Simulation summary

PBE gives macedonite (lead(II) titanate) (remark: doubtful: it relaxed to a cell whose proportions differ from the given one's by over 8%) an average volume per atom of 14.1 A^3/atom. Experiment gives PbTiO3 (P4mm) a volume of 12.63 Å³/atom (diffraction). LDA predicts that Tl2AgTiF6 (space group Fm-3m, cubic) (remark: doubtful) has an average DOS within approximately ±0.2 eV of the Fermi level of 0.687 states/eV per atom. MACE-MPA-0 (machine-learned potential) gives CoAuSn2 (space group P-3m1) an average volume per atom of 19.8 A^3/atom. SevenNet-0 (machine-learned potential) gives HfMo2 (space group Fd-3m, cubic) (uniaxial strain ∥ [110]: +1%) an average volume per atom of 18.2 A^3/atom. Experiment gives unstrained HfMo2 (Fd-3m) a volume of 17.97 Å³/atom (diffraction). PBE predicts that MgZnO2 (space group P3m1, trigonal) (remark: doubtful: it includes the strain energy of another functional's geometry) has an E_rel vs. Cmmm (form 1) of -22.21 meV/atom. PBEsol gives HgCd5Te6 (space group Cm, monoclinic) an electron effective mass of 0.03 m₀. Tersoff (force field) predicts that Ge3Si13 (space group Cm, monoclinic) (uniaxial strain ∥ [100]: -1%) has an average volume per atom of 20.4 A^3/atom. PET-OMAD-S (machine-learned potential) predicts that Hf6C5 (space group C2/m) has a bulk elastic modulus of 198 GPa. rSCAN gives Zr6C5 (space group C2/m, monoclinic) (remark: doubtful: it includes the strain energy of another functional's geometry) a heat of formation of -1.04 eV atom⁻¹. rSCAN gives CoNiAl2 (space group P4/mmm, tetragonal) (P = 1.5 GPa) an average DOS within approximately ±0.2 eV of the Fermi level of 0.490 states/eV per atom and an average vF of 4.168 10⁵ m/s. MACE-MPA-0 (machine-learned potential) gives PdNi6 (space group R-3, rhombohedral) an isotropic shear modulus μ (Hill approximation) of 83.26 GPa, a Young's modulus E in the Hill approximation of 219.6 GPa, a c11 of 340.9 GPa, a c12 of 148.0 GPa, a c13 of 120.0 GPa and a c33 of 360.7 GPa. GFN1-xTB (tight binding) gives 3R-moly disulfide (remark: doubtful: it relaxed to a cell whose proportions differ from the given one's by over 8%) a calculated energy band gap of 1.05 eV. PBE predicts that Ba2SnTiO6 (space group P4/mmm) (+4.5% biaxial strain in the (001) plane, other dimensions held) has a lowest zone-centre optic mode frequency (negative when imaginary) of -355.5 1/cm. r2SCAN predicts that cadmium(II) telluride (space group P63/mmc, hexagonal) has a heat of formation of -0.38 eV atom⁻¹. In the lab, CdTe (F-43m) shows a formation enthalpy of -92.5 kJ/mol (single crystal, 298 K). r2SCAN predicts that ScCu2InO4 (space group C2/m, monoclinic) (uniaxial strain ∥ [001]: -0.75%) has an energy difference ΔE with respect to the unstrained lattice of 0.393 meV/atom and a tension-positive uniaxial stress of -1.076 GPa. LDA predicts that Zn2SSe (space group P-4m2, tetragonal) (uniaxial strain ∥ [001]: +2.4%) has a calculated lowest direct band-gap energy E_dir of 1.450 eV. r2SCAN predicts that wurtzite indium monoantimonide (space group P63mc, hexagonal) (sheared by +2.25% between the [0001] and [11-20] axes) (remark: without LO-TO splitting) has a maximum zone-center phonon frequency (no LO-TO splitting) of 176 1/cm. When unstrained InSb (F-43m) is measured, the highest zone-centre phonon is 179.5 cm⁻¹ (300 K, THz-TDS and far-FTIR reflectivity). revPBE gives Cu2ScAlO4 (space group P-3m1) a heat of formation of -2.05 eV atom⁻¹. GFN1-xTB (tight binding) predicts that InGaN2 (space group P3m1) has a lowest zone-centre optic mode frequency (negative when imaginary) of 78.72 1/cm. r2SCAN+D3(BJ) gives SiGeN2F2 (space group Cmmm, orthorhombic) (remark: doubtful: it includes the strain energy of another functional's geometry) a heat of formation of -1.23 eV atom⁻¹. PBEsol predicts that Pd2CoAl (space group P3m1, trigonal) (P = 2.5 GPa) has a net magnetization of 0.38 μB/atom. r2SCAN+rVV10 predicts that Co3NiSi8 (space group C2/m, monoclinic) (uniaxial strain ∥ [010]: +1%) has a calculated energy band gap of 0.00 eV. PBEsol gives Sc3SbSeTe5 (space group Cm, monoclinic) a heat of formation of -0.95 eV atom⁻¹. LAK predicts that PdAu (space group Fd-3m, cubic) has an average DOS within approximately ±0.4 eV of the Fermi level of 0.556 states/eV per atom. PBEsol predicts that Cu3NbTe2S2 (space group Cmm2) has a bulk elastic modulus of 42 GPa. PBE+D3(BJ)+SOC gives a freestanding sheet of Sb2SeTe2 (uniaxial strain of +1% parallel to the shortest primitive vector) (remark: doubtful) an EA of 4.86 eV. PBE predicts that CoZnOS (space group P3m1, trigonal) ((0001) biaxial strain, ε = -1.2%) has an average DOS within approximately ±0.2 eV of the Fermi level of 0.351 states/eV per atom, an average vF of 1.820 10⁵ m/s, a spin polarisation in the vicinity of the Fermi level of -72.50 % and a largest local magnetic moment (spin contribution) of 2.534 μB. HSE06 gives half-Heusler TiPtGe ((001) biaxial strain, ε = +1.6%) a calculated lowest direct band-gap energy E_dir of 2.520 eV. PBE gives alpha-Fe2O3 (space group R-3c) (+4.5% biaxial strain in the (0001) plane) (remark: doubtful: the run may have ended in a false, metastable or unconverged electronic or spin state) an electron effective mass of 3.77 m₀. PBEsol predicts that VCu2Ge (space group P4/mmm, tetragonal) (with the lattice vectors of VZn2Ge) has an average DOS within approximately ±0.2 eV of the Fermi level of 0.592 states/eV per atom and an average vF of 2.998 10⁵ m/s. HSE06 gives Mg4TiSnO8 (space group F-43m, cubic) (sheared by +3% between the [110] and [001] axes) a calculated lowest direct band-gap energy E_dir of 4.670 eV. PET-OMat-S (machine-learned potential) predicts that Mn6Mg2CN (space group P4/mmm, tetragonal) has a c44 of 59.90 GPa, a Voigt-Reuss-Hill Poisson ratio ν_VRH of 0.242, a longitudinal sound velocity vl (polycrystalline) of 5.563 km/s, a transverse elastic wave velocity in the polycrystal of 3.246 km/s and a Debye temperature derived from elastic moduli of 472.4 K.